Calculated properties

- TiWS2Te2 [P-6m2, no. 187], uniaxially strained by -1% along [11-20]: r2SCAN+rVV10 (remark: without LO-TO splitting) top zone-centre optical mode 371 cm^-1
- Ta2WCN2 [Cm, no. 8]: PET-MAD-S 1.6 (machine-learned potential) (remark: without LO-TO splitting) top zone-centre optical mode 621 cm^-1
- Rb2PdAsP [P21/m, no. 11], biaxially strained by +2.4% in the (001) plane: DFT-PBEsol (remark: without LO-TO splitting) top zone-centre optical mode 400 cm^-1
- ZrTiW2Si2 [P4mm, no. 99]: PET-MAD-S 1.6 (machine-learned potential) (remark: without LO-TO splitting) top zone-centre optical mode 411 cm^-1
- Mg2CdHgTe4 [I-4]: DFT-PBEsol (remark: without LO-TO splitting) top zone-centre optical mode 254 cm^-1
- I2Br [C2, no. 5], uniaxially strained by +3% along [010]: DFT (LDA) (remark: without LO-TO splitting) top zone-centre optical mode 174 cm^-1
- Sb3S2 [R-3m, no. 166]: DFT-r2SCAN (remark: without LO-TO splitting) top zone-centre optical mode 220 cm^-1
- ScPS2Se2 [C2]: DFT-r2SCAN (remark: without LO-TO splitting) top zone-centre optical mode 569 cm^-1
- NaIn2Cl3 [Immm, no. 71]: DFT-r2SCAN (remark: without LO-TO splitting) top zone-centre optical mode 191 cm^-1
- MoSi2-type AlAu2: HISS (remark: without LO-TO splitting) top zone-centre optical mode 198 cm^-1
- Mg2SiO4 [Fddd, no. 70]: DFT-PBEsol (remark: without LO-TO splitting) top zone-centre optical mode 962 cm^-1 [experiment: Mg2SiO4 (Fd-3m): highest zone-centre phonon = 834 cm⁻¹ (Raman)]
- ZnTl2SnAs4 [I-42m]: PET-OMat-S (machine-learned potential) (remark: without LO-TO splitting) top zone-centre optical mode 202 cm^-1
- K2YO6I [Fm-3m, no. 225], biaxially strained by +2% in the (001) plane: DFT-PBEsol (remark: without LO-TO splitting) top zone-centre optical mode 753 cm^-1
- Sc3As2 [R-3m]: DFT (LDA) (remark: without LO-TO splitting) top zone-centre optical mode 273 cm^-1
- CuAsS [P-3m1]: DFT (LDA) (remark: without LO-TO splitting) top zone-centre optical mode 360 cm^-1
- WMoPt2 [I4/mmm]: PET-OMAD-S (machine-learned potential) (remark: without LO-TO splitting) top zone-centre optical mode 213 cm^-1